1. In2P2S2TeSe5 (P1, #1): PET-OMAD-S+D3(BJ) (machine-learned potential) volume 25.0 Å3/atom
2. La-Sc-Pd-Ga compound LaScPd2Ga2 (P-3m1, #164): DFT-r2SCAN ρph(300 K) in the ab plane 49.37 micro-ohm cm, phonon-limited resistivity along the c axis at 300 K 54.59 micro-ohm cm, electron-phonon coupling constant λ 0.682, conduction-electron mean free path at 300 K 3.428 nm
3. yttrium scandium indium nitride Y2ScInN4 (P4/mmm, #123), -1.5% isotropic strain within the (001) plane: r²SCAN+D3(BJ) strain energy Es 7.657 meV atom⁻¹, average in-plane normal stress (+ tensile, − compressive) -6.379 GPa
4. yttrium indium fluoride YInF4 (C2/c, #15), keeping the ScInF4 lattice: DFT-HSE06 calculated VBM–CBM gap 2.96 eV
5. InGaBP3 (P63mc): DFT-PBEsol volume 18.7 Å3/atom
6. TaSbO5 (P4/nmm): DFT-PBEsol isotropic shear modulus μ (Hill approximation) 46.46 GPa, Young's modulus E in the Hill approximation 124.6 GPa, C11 185.2 GPa, C12 116.9 GPa, C13 79.55 GPa
7. ordered Hf0.75Zr0.25S2 (P2/m, #10): DFT-HSE06 calculated minimum direct band gap 1.304 eV
8. W-Mo compound W2Mo (Cmmm, #65): DFT-r2SCAN density of states within about 0.2 eV of the Fermi energy 0.449 states/eV per atom, free-carrier plasma energy averaged over all directions 7.176 eV, ρ0λ averaged over transport directions 8.421 10⁻¹⁶ Ω m²
9. Cd2HgSeTeS (C2): PBEsol+D3(BJ) calculated VBM–CBM gap 0.31 eV
10. AlGaB3N5 (R3m, #160), -0.75% isotropic strain within the (0001) plane: DFT-r2SCAN (remark: without LO-TO splitting) highest Γ-point phonon frequency 1242 cm⁻¹
11. silver(I) telluride (P212121, #19): DFT-PBEsol Γ-point frequency of the computational cell's topmost phonon branch 169.3 cm⁻¹
12. Li2SiS3 (Imm2, #44): DFT-r2SCAN average lattice thermal conductivity at 300 K 11.08 W/m·K, directionally averaged lattice thermal conductivity at 300 K without isotope scattering 11.23 W/m·K
13. Mg5STe4 (I-4m2): MACE-MPA-0 (machine-learned potential) lowest optical phonon frequency at Γ (imaginary shown as negative) 39.40 cm⁻¹
14. Mo-Ru-Cu compound Mo2RuCu (Fm-3m, #225): DFT-HSE06 (remark: doubtful: the cell is unstable against strain in DFT) C11 207.5 GPa, C12 288.9 GPa, C44 84.33 GPa
15. InAlPAs (Pmm2), +1.5% uniaxial strain along [001]: rMS-RPBEl calculated VBM–CBM gap 1.02 eV
16. iridium tin selenide IrSnSe4 (C2/m, #12), +0.8% isotropic strain within the (100) plane: rVV10 volume 24.6 Å3/atom
17. calcium zinc fluoride CaZnF5 (C2/c, #15): PET-MAD-S 1.6 (machine-learned potential) volume 14.2 Å3/atom
18. epsilon-tetramanganese nitride, external pressure of 12 GPa: PBEsol+DMFT largest screened d-shell local moment in the paramagnetic phase 3.682 Bohr magnetons, instantaneous d-shell moment (maximum over sites) 3.815 Bohr magnetons
19. RbVI3 (P63/mmc), on the lattice of CsVI3: DFT-PBEsol net magnetic moment μ 0.60 Bohr magnetons per atom
20. Ca3SiO (Imma, #74): DFT-HSE06 longest Ca–X distance (X = first-shell neighbor) 2.362 Å
21. SrMg2P2 (I4/mmm): TM electron effective mass m* 0.28 m_e
22. hexagonal palladium monotelluride: DFT-r2SCAN unit cell dimension a 4.184 Å, c-axis lattice parameter 5.736 Å, calculated density 8.938 g cm⁻³, average nearest-neighbor distance 2.809 Å, minimum first-shell distance around Te 2.809 Å, longest Te–X distance (X = first-shell neighbor) 2.809 Å [experiment: a = 4.152, c = 5.672 Å (diffraction), density 9.18 g/cm³ (kotulskite, nickeline type)]
23. nickel zinc carbide Ni3ZnC (Pm-3m, #221): DFT-PBEsol volume 10.3 Å3/atom
24. Sc3GaSeTe5 (Pm, #6): r²SCAN+SOC calculated VBM–CBM gap 0.00 eV
25. Ta-Rh compound TaRh (P4/mmm, #123): DFT-r2SCAN lowest optical phonon frequency at Γ (imaginary shown as negative) 137.5 cm⁻¹
26. SbSeS (Cm, #8): r²SCAN+D3(BJ) calculated density 4.809 g cm⁻³, average nearest-neighbor distance 2.421 Å, unit cell dimension a 11.11 Å, lattice constant b 3.956 Å, c-axis lattice parameter 7.854 Å, angle β between the conventional lattice vectors a and c 111.4 °
27. Ta3C2As (P63/mmc, #194): PET-OMat-S (machine-learned potential) C44 170.3 GPa, Poisson's ratio (Voigt–Reuss–Hill average) 0.266, polycrystalline longitudinal sound velocity 5.548 km s⁻¹, transverse wave speed cT in a polycrystalline solid 3.131 km s⁻¹, Debye temperature (elastic) 438.1 K
28. tantalum hafnium carbide Ta3HfC4 (Pmmm, #47): r²SCAN+SOC density of states within about 0.2 eV of the Fermi energy 0.301 states/eV per atom
29. rock-salt CdS (Fm-3m), +1% biaxial strain in the (001) plane: PET-OMat-S (machine-learned potential) strain energy Es 1.445 meV atom⁻¹, average in-plane normal stress (+ tensile, − compressive) 1.118 GPa
30. cesium tin zinc telluride Cs2SnZn2Te4 (C2/m, #12): DFT-HSE06 lowest optical phonon frequency at Γ (imaginary shown as negative) 38.45 cm⁻¹
31. W-Mo-Ru-Ag compound WMoRu4Ag2 (Amm2, #38): DFT-HSE06 (remark: doubtful: it includes the strain energy of another functional's geometry) E_f 0.40 eV/atom
32. Cd3Mg2S4Se (R3m, #160), +0.75% isotropic strain within the (10-10) plane: DSH calculated VBM–CBM gap 2.66 eV